C6H18I6N2Pb (P21/c): theory against experiment

### Volume
| source | value | notes |
|---|---|---|
| experiment | 16.12 Å³/atom | 173 K, diffraction |
| r²SCAN+rVV10 | 15.82 Å³/atom | calculated |